DFT results

Within DFT (r2SCAN), ZnWO4 (space group P2/c) is found to have a theoretical direct gap Eg,dir of 3.279 eV.

Within DFT-PBEsol, chalcopyrite CuGaTe2 (space group I-42d) is found to have a theoretical direct gap Eg,dir of 0.350 eV. As measured, it has a band gap of 1.23 eV (chalcopyrite).

Within DFT (LDA), α-magnesium hydride (strained +6.75% in shear between [001] and [100]) is found to have a theoretical direct gap Eg,dir of 4.067 eV.

Within WC, rock salt strontium telluride (at a pressure of 1 GPa) is found to have a theoretical direct gap Eg,dir of 2.267 eV. Experiment gives SrTe (Fm-3m) at ambient pressure a smallest direct gap of 3.6 eV (optical spectroscopy).

O3-NaScO2 (space group R-3m) (at 8 GPa) was studied in HSEsol, where its theoretical direct gap Eg,dir equals 6.565 eV.

Within SCAN, CsZnPS4 (space group I-4) is found to have a theoretical direct gap Eg,dir of 3.102 eV.

Within HSE06@PBE, KS2Y (space group R-3m) (ε_biax = +0.75% in the (0001) plane) is found to have a theoretical direct gap Eg,dir of 4.177 eV.

Within GW (G0W0@PBE), rock salt lithium hydride is found to have a theoretical direct gap Eg,dir of 4.828 eV.

AgBaFS (space group P4/nmm) was studied in HSE06+D3(BJ), where its theoretical direct gap Eg,dir equals 2.689 eV.

Within mBJ, silicon carbide (SiC) (space group P3m1) (at a pressure of 5 GPa) is found to have a theoretical direct gap Eg,dir of 3.877 eV. In experiments on SiC (3C, F-43m) at ambient pressure, the smallest direct gap is 6.0 eV (298 K).

Within PBEsol+D3, zinc-blende AlP (space group F-43m) is found to have a theoretical direct gap Eg,dir of 3.243 eV. When it is measured, the smallest direct gap is 3.62 eV (zincblende, 298 K).

lanthanum oxytelluride (La2O2Te) (space group I4/mmm) (+4.5% equibiaxial strain in (001), other strain components zero) was studied in DFT-PBEsol, where its theoretical direct gap Eg,dir equals 2.111 eV.

Within PBE+D3, AlBNP (space group R3m) (strained +3% in shear between [1-100] and [0001]) is found to have a theoretical direct gap Eg,dir of 1.642 eV.

Within LAK, SnSi5 (space group I-4m2) (-3% biaxial strain in the (001) plane) is found to have a theoretical direct gap Eg,dir of 0.871 eV.

boron arsenide (BAs) (space group F-43m) (constrained to the BP lattice) was studied in PBE0, where its theoretical direct gap Eg,dir equals 5.157 eV. As measured, unstrained BAs (F-43m) has a smallest direct gap of 4.12 eV (298 K, ellipsometry).

CLi (space group Immm) was studied in HSE06@PBE, where its theoretical direct gap Eg,dir equals 4.704 eV.

rock salt strontium sulfide was studied in revPBE, where its theoretical direct gap Eg,dir equals 2.994 eV. Measurements on SrS (Fm-3m) find a smallest direct gap of 4.83 eV (NaCl structure, 2 K, at X).

Within DFT-PBEsol, AlInN2 (space group R3m) is found to have a theoretical direct gap Eg,dir of 0.809 eV. When Al0.5In0.5N (alloy, wurtzite, P63mc) is measured, the optical gap is 2.56 eV (film, sputtered on sapphire, degenerate n-type 10^20-10^21 cm-3, Burstein-Moss shifted).

InI (space group Cmcm) was studied in HSE06@PBE, where its theoretical direct gap Eg,dir equals 1.419 eV.

Within HSE06@PBE, cubic cadmium sulfide (space group F-43m) (ε_biax = -2.25% in the (111) plane) is found to have a theoretical direct gap Eg,dir of 1.998 eV. As measured, unstrained CdS (sphalerite, F-43m) has a band gap of 2.4 eV.

Within GW (G0W0@PBEsol), boron nitride (BN) (space group F-43m) (at a pressure of 16 GPa) is found to have a theoretical direct gap Eg,dir of 11.30 eV. Experimentally, BN (hexagonal (layered), P63/mmc) has a smallest direct gap of 6.42 eV (film, 300 K, photocurrent excitation spectroscopy).

Within hybrid DFT (HSE06), AlSb (space group F-43m) (at 2 GPa) is found to have a theoretical direct gap Eg,dir of 2.565 eV. When AlSb (F-43m) at ambient pressure is measured, the smallest direct gap is 2.3 eV.

Mg3S2 (space group R32) was studied in LAK (remark: doubtful: the gap is so narrow that the bands may be crossed or inverted), where its theoretical direct gap Eg,dir equals 0.213 eV.

CsAu (space group Pm-3m) was studied in GW (G0W0@PBE), where its theoretical direct gap Eg,dir equals 2.391 eV.

InN4ScY2 (space group R-3m) was studied in hybrid DFT (HSE06), where its theoretical direct gap Eg,dir equals 2.571 eV.

In4P3As (space group I-42m) was studied in DFT-PBEsol, where its theoretical direct gap Eg,dir equals 0.319 eV.

Within WC, rock salt sodium bromide (space group Fm-3m) is found to have a theoretical direct gap Eg,dir of 4.046 eV. In experiments on NaBr (Fm-3m), the band gap is 7.7 eV (single crystal).

MgSSeZn (space group P3m1) (at a pressure of 1.5 GPa) was studied in MS2, where its theoretical direct gap Eg,dir equals 2.287 eV.

Within GW (G0W0@PBEsol), rock-salt BaO (space group Fm-3m) (at 3 GPa) is found to have a theoretical direct gap Eg,dir of 3.072 eV. As measured, BaO (NaCl type, Fm-3m) at ambient pressure has a smallest direct gap of 3.98 eV (single crystal, 2 K, direct gap at X point).

3C-gallium phosphide was studied in MS2, where its theoretical direct gap Eg,dir equals 2.266 eV. Measurements on it find a smallest direct gap of 2.78 eV (zincblende, 300 K, at zone centre).

Within PBE0, rutile GeO2 (space group P42/mnm) (+0.5% biaxial strain in the (001) plane) is found to have a theoretical direct gap Eg,dir of 4.281 eV. Measurements on unstrained GeO2 (rutile, P42/mnm) find an optical gap of 5.35 eV (direct-allowed transition).

Within PBE0, Al2AsSb (space group P-4m2) (at a pressure of 4 GPa) is found to have a theoretical direct gap Eg,dir of 1.957 eV.